TaMo2N3 [P-6m2], under uniaxial strain of +2% in the [0001] direction; PET-OMat-S (machine-learned potential); energy relative to the unstrained structure 8.251 meV atom⁻¹; uniaxial stress σ (positive in tension) 12.61 GPa
HfMoN2 [P-3m1]; PW91; Fermi-surface average of v_F 3.923 10⁵ m/s
In4GaP2As3 [R3m]; MACE-MPA-0 (machine-learned potential); cell volume per atom 27.4 Å3/atom
MoCoAl2 [P4/mmm]; MACE-MPA-0 (machine-learned potential); second-order elastic constant C44 102.0 GPa; Voigt-Reuss-Hill Poisson ratio ν_VRH 0.326; longitudinal acoustic velocity (polycrystalline average) 6.337 km/s; polycrystalline transverse sound velocity 3.223 km/s; Debye temperature derived from elastic moduli 454.0 K
ordered W0.5Mo0.5N [P-3m1], (0001) plane strained biaxially by -1.5%; PBE; lattice parameter a 2.816 Å; unit-cell parameter c 5.800 Å; mass density 12.83 g cm⁻³; mean nearest-neighbor separation 2.176 Å; shortest bond length from N to its first coordination sphere 2.174 Å; longest N–X distance (X = first-shell neighbor) 2.182 Å
alpha-Ga4GeO8; PBE; mean first-shell distance ⟨R⟩ for the Ga site 1.958 Å
ordered Ta0.2Nb0.8C [P-6m2]; PBEsol; cell volume per atom 11.3 Å3/atom
LiMg6FeO8 [P4/mmm]; PBE+U; cell volume per atom 9.4 Å3/atom
GaAlO3 [R-3], -1.6% biaxial strain in the (0001) plane; PBE; computed lowest direct band-gap energy E_dir 4.155 eV; vs observed: GaAlO3 (alloy, R-3c): band gap 6.45 eV (film, XPS energy-loss onset)
LuYAl2O6 [Imm2]; r2SCAN; electron effective mass m* 0.80 m_e
ThCo3 [R-3m], +1% biaxial strain in the (0001) plane; r2SCAN; density of states within about 0.4 eV of the Fermi energy 1.133 states/eV per atom; spin polarization near the Fermi level -59.24 %; largest atomic spin magnetic moment 1.417 Bohr magnetons
Ge2SiN4 [R3m], +3% biaxial strain in the (11-20) plane; PBEsol; unit-cell parameter c 14.39 Å; mass density 5.517 g cm⁻³; mean nearest-neighbor separation 1.900 Å; shortest bond length from Ge to its first coordination sphere 1.898 Å; longest Ge–X distance (X = first-shell neighbor) 2.065 Å; strain component in the direction normal to (11-20) -1.022 %
K2LiOs2O6 [R-3], in the Rb2LiOs2O6 lattice; PBE; largest atomic spin magnetic moment 0.250 Bohr magnetons
Hg2ZnCd3SSe5 [P3m1]; revPBE+D3(BJ); cell volume per atom 27.1 Å3/atom
ordered Mg0.125Hg0.375Zn0.5S [Pm], under uniaxial strain of +0.75% in the [100] direction; PBEsol; longest Zn–X distance (X = first-shell neighbor) 2.402 Å; mean lateral strain ε_lat -0.251 %
Ag5CdSn2 [Pmm2], under uniaxial strain of +1% in the [100] direction; vdW-DF-cx; computed energy band gap 0.00 eV